Computed values

orthorhombic Cu2FeSiTe4 in Fmm2, #42, +0.8% equibiaxial strain in (001) / SevenNet-0 (machine-learned potential) / strain energy per atom 0.388 meV atom⁻¹ / direction-averaged in-plane stress σip (positive for tension) 0.301 GPa
cubic zirconium nitride in Fm-3m, #225, same cell size and shape as TiN / WC / DOS near EF (about ±0.2 eV) 0.256 states/eV per atom / ⟨vF⟩ 12.26 10⁵ m/s
beta-tin in I41/amd, #141 / PBE / cell volume per atom 28.4 Å^3/atom [lab value: volume = 27.05 Å³/atom (diffraction)]
cinnabar-type mercury selenide, +1% equibiaxial strain in (0001) / PBE+D3(BJ) / lattice constant a 4.327 angstrom / c 9.703 angstrom / theoretical density 8.853 g/cc / mean nearest-neighbor separation 2.561 angstrom / d_min(Se–first shell) 2.561 angstrom / maximum first-shell bond length around selenium 2.561 angstrom [lab value: unstrained HgSe (zincblende, F-43m): density = 8.24 g/cm³ (calculated from unit cell)]
rhombohedral TaTiB2 in R-3m, #166 / PBE / theoretical band gap Eg 0.00 eV
tetragonal ordered Mg0.2Zn0.8O in I-4, #82 / RPBE (remark: doubtful: it includes the strain energy of another functional's geometry) / E_f -1.50 eV atom⁻¹
monoclinic ordered In0.875Al0.125P0.875As0.125 in Pm, #6, +0.5% equibiaxial strain in (001) / MACE-MPA-0 (machine-learned potential) / strain energy per atom 0.555 meV atom⁻¹ / direction-averaged in-plane stress σip (positive for tension) 0.677 GPa
rhombohedral Nb3VWC5 in R3m, #160 / PET-OMat-S (machine-learned potential) / lowest Γ-point phonon frequency excluding acoustic modes (imaginary reported as negative) 64.28 cm⁻¹
hafnium diselenide, 2D form, same cell size and shape as HfS2 / PBEsol / conduction band minimum below the vacuum level 5.14 eV
hexagonal ordered AlSe0.5S0.5 in P-6m2, #187, P-6m2-type order, 0% pairs of dissimilar atoms / PET-MAD-S 1.6+D3(BJ) (machine-learned potential) / energy per atom referenced to the P-6m2-ordered phase with 33% unlike pairs -0.308 meV atom⁻¹
rhombohedral NaICl2 in R-3m, #166 / PBE / theoretical direct band gap 2.056 eV
orthorhombic MoTeO4 in Cmmm, #65 / PBEsol / cell volume per atom 12.7 Å^3/atom